Calculated properties

1. ZrSi2O (Cmmm): DFT-PBEsol volume 15 Å³ per atom
2. orthorhombic ordered Cd$_{0.5}$Zn$_{0.5}$F$_2$ (Cmmm, No. 65): HSE06@PBE computed smallest direct gap 5.329 eV
3. AgAuBr2 (P3m1): PBE+D3(BJ) volume 26 Å³ per atom
4. HfTiRuN3 (P3m1): PET-OMAD-S (machine-learned potential) elastic constant C44 159.4 GPa, Poisson's ratio (Hill average) 0.250, longitudinal speed of sound in a polycrystal 6.768 km/s, transverse speed of sound in a polycrystal 3.909 km/s, elastic Debye temperature 598.6 K
5. tetragonal PbTiO3 (P4mm), -0.5% uniaxial strain along [001]: PET-MAD-S 1.6 (machine-learned potential) volume 13 Å³ per atom; vs measured: unstrained PbTiO3 (P4mm): volume = 12.67 Å³/atom (158 K, diffraction)
6. trigonal HgAs$_2$O$_6$ (P-31m, No. 162): PET-OMat-S (machine-learned potential) (remark: without LO-TO splitting) highest zone-center phonon 690 cm⁻¹
7. trigonal ordered MoS$_{0.75}$SeTe$_{0.25}$ (P3m1, No. 156): MACE-MPA-0 (machine-learned potential) (remark: doubtful: it includes the strain energy of another functional's geometry) formation energy -0.7 eV per atom
8. HfTi3Si8 (Amm2): DFT-PBEsol density of states within about 0.4 eV of the Fermi level 0.278 states/eV per atom
9. trigonal W$_3$CrN$_4$ (P3m1, No. 156): DFT-PBE density of states within about 0.2 eV of the Fermi level 0.535 states/eV per atom, spin polarisation near the Fermi level 8.63 %
10. WC-type zirconium monotelluride: optB86b-vdW energy relative to the Pnma structure -29.34 meV/atom
11. trigonal Nb$_3$VSe$_4$Te$_4$ (P3m1, No. 156), (10-10) plane strained biaxially by +2%: DFT-PBEsol computed band gap 0.0 eV
12. Pb4SnTe5 (C2/m), +0.5% biaxial strain in the (100) plane: GFN1-xTB (tight binding) energy relative to the unstrained cell 0.482 meV/atom, mean in-plane stress, positive in tension 0.495 GPa